First-principles data

Al4 N1 P3, isolated sheet | RPBE | formation energy -0.2 eV per atom
Ga1 In1 Se2, isolated sheet, in-plane strain εxx = εyy = +2% | GGA-PBEsol (remark: doubtful) | electron affinity 4.6 eV
WAl2 in Cmmm | LDA | lattice constant a 3.651 Å | lattice constant b 11.73 Å | lattice constant c 4.111 Å | density 8.971 g/cm³ | mean distance to the nearest neighbour 2.641 Å | shortest distance between two atoms 2.623 Å
CoNiSi2 in Pmc21 | LDA | density of states within about 0.2 eV of the Fermi level 0.335 states/eV per atom
Ag2 Ni5 in No. 12 | GGA-PBE | formation energy 0.2 eV per atom
In1 La1 in No. 139 | GGA-PBEsol | density of states within about 0.4 eV of the Fermi level 0.950 states/eV per atom
O10 Ti1 V1 W2 in No. 25 | SevenNet-l3i5 (machine-learned potential) | highest zone-centre vibration of the computed cell 946.4 cm⁻¹
Al2 Cu1 Ni1 in No. 123, (110)-oriented surface, film 6.2 angstroms in thickness | LDA | work function 4.8 eV
WC-type VN, C_N, 5.56% C doping | GGA-PBE | lattice constant a 2.744 Å | lattice constant c 2.646 Å | mean distance from the doped site to its 6 nearest neighbours 2.067 Å | change in volume per atom 0.371 %
C1 Ge2 Si2 Sn1 in No. 44, (100)-oriented surface, film 7.7 angstroms in thickness | GGA-PBEsol (remark: doubtful) | density of states within about 0.2 eV of the Fermi level 0.232 states/eV per atom
Co1 Fe2 Pt1 in No. 47 | PET-OMat-S (machine-learned potential) | volume 13 Å³ per atom
anti-NiAs-type NbN, (10-10)-oriented surface, film 7.7 angstroms in thickness | GGA-PBE | surface energy 2.2 J/m²
Ge2 O6 Sn1 in No. 5 | GGA-PBEsol | static dielectric constant 7
AlInGa2SbAs3 in Pm | PET-MAD-S 1.6 (machine-learned potential) | shear modulus (Hill average) 33.05 GPa | Young's modulus (Hill average) 83.57 GPa | highest zone-centre vibration of the computed cell 347.4 cm⁻¹ | energy of mixing from AlInGa2Sb4 and AlInGa2As4 in the Pm structure 0.945 meV/atom
YAs, (001) film, about 12 Å thick | GGA-PBEsol | work function 4.1 eV
Ge1 Si1 Sn1 in No. 156, (11-20)-oriented surface, film thickness: 4.2 Å, termination: H | GGA-PBEsol | electron affinity 3.1 eV
Ni3 Pd1 in No. 59, (100)-oriented surface, film 4.2 angstroms in thickness | GGA-PBE | mean distance to the nearest neighbour 2.471 Å | distance between the film's outermost nuclei 2.373 Å | shortest distance between two atoms 2.426 Å
Ge3 Sn1 in No. 42, Ga_Sn, 1 of 8 replaced | AM05 (remark: doubtful: it includes the strain energy of another functional's geometry) | substitution energy 0.0 eV
Ga2AlAs3 in P3m1, neutral As vacancy (next to 1 Al and 3 Ga), 24-atom cell, from the pure elements | GGA-PBE | formation energy 3.0 eV
Ge1 S2 Sb2 Te2 in No. 160, isolated sheet, 1 monolayer | rev-vdW-DF2 | cleavage energy 0.4 J/m²
Cd1 P2 S6 Zn1 in No. 5, isolated sheet, 1 monolayer | LDA | ionization potential 6.3 eV
Si4 Ta1 Ti3 in No. 47, Sn_Si (site 2 of 2), 6.25% Sn doping | GGA-PBEsol | density of states within about 0.4 eV of the Fermi level 0.600 states/eV per atom
C2 Hf1 Si1 in No. 156, (11-20)-oriented surface, film 5.0 angstroms in thickness | GGA-PBEsol | electron affinity 3.3 eV
zinc-blende InP in F-43m, (110) surface, 14.5 Å film | PBE0@PBE | electron affinity 3.6 eV [observed: electron affinity = 4.4 eV ((110) face, derived from the photoelectric threshold)]